DFT results

1. CaRh$_2$O$_4$ (Pnma): r2SCAN bulk elastic modulus 203 GPa
2. VMo$_3$ (210) (Fm$\bar{3}$m): r2SCAN work function 4.09 eV
3. WPd$_2$ (Immm): PBEsol shear modulus of elasticity 123 GPa, E 321 GPa
4. PtIn$_6$Ge$_2$O$_9$ (Fm$\bar{3}$m), donors: 10, acceptors: 10, bias: 0.3, permittivity: 8.38: Kwant, on bands from HSE06 with spin-orbit coupling (remark: or less, for an indirect gap, without phonons, with a chosen permittivity of 8.38) peak forward tunneling current density -6 log₁₀ of A/cm²
5. Zn3MnS4 (P3m1): derived from displacements and Berry phases for the dielectric response (r2SCAN) average frequency ω$_{avg}$ of the polar lattice vibrations 274 1/cm
6. HfTa$_2$Te$_6$ (C2/m): r2SCAN+rVV10, from the Fermi surface mean plasma frequency 2.85 eV
7. orthorhombic Y2TiO5 (Pnma): r2SCAN, without spin-orbit coupling, over all directions CBM effective mass 2.47 m₀
8. Fe$_2$Ge (10$\bar{1}$1) (P$\bar{6}$2m): r2SCAN E$_{surf}$ 1.23 J/m^2
9. PrGeH (Cmcm): r2SCAN (remark: 4f moments left out) magnetization M 0.00 μB per atom
10. Ti3Sn7O20 (Amm2): r2SCAN bulk elastic modulus 198 GPa
11. AuCrSe2 (R3m): r2SCAN volume 21.0 A^3/atom
12. rock-salt BaSe (Fm-3m): HSE06 calculated direct band gap 3.04 eV; vs experimental value: smallest direct gap = 3.66 eV (NaCl structure, 2 K, at X)
13. In2Ta3Cl9 (C2/m): r2SCAN volume 26.1 A^3/atom
14. Sc2Ti2O7 (C2/c): r2SCANh E$_f$ -3.57 eV/atom
15. nickel tungstate (NiWO$_4$) (P2/c): Boltzmann equation in the hybrid HSE06 (remark: without scattering by spins) HSE06 Boltzmann-transport lattice thermal conductivity anisotropy (highest/lowest direction) at room temperature 1.85, lattice thermal conductivity along the least conductive direction at room temperature (BTE, HSE06) 5.68 W/m·K, average κ$_L$ at room temperature (HSE06, BTE) 7.77 W/m·K
16. ZnRh2O4 (Fd-3m): r2SCAN volume 11.1 A^3/atom; vs experimental value: volume = 11.12 Å³/atom (diffraction)
17. dihafnium silicide (Hf$_2$Si) (I4/mcm): r2SCAN E$_f$ -0.79 eV/atom; vs experimental value: formation enthalpy = -190 kJ/mol (298 K)
18. Co$_3$Ni$_{13}$ (Amm2): r2SCAN+rVV10 shear modulus of elasticity 90 GPa, E 239 GPa
19. orthorhombic perovskite HoGaO$_3$: r2SCAN volume 10.8 A^3/atom
20. NdZnGa3 (I-4m2), (112) surface: r2SCAN E$_{surf}$ 0.75 J/m^2
21. SnVO(PO$_4$) (P$\bar{1}$): r2SCAN+U mass density 4.60 g/cm3, energy relative to the most stable decomposition products -3 meV/atom
22. CePdGa6 (P4/mmm): r2SCAN mass density 7.37 g/cm3, energy relative to the most stable decomposition products -19 meV/atom, E$_{coh}$ 3.69 eV/atom, DOS at E$_F$ 0.35 per eV per atom
23. AgInGeS4 (I-4), (114)-oriented surface: r2SCAN+rVV10 E$_{surf}$ 0.70 J/m^2
24. CdZnTeSe (R3m): r2SCAN+rVV10 E$_f$ -0.64 eV/atom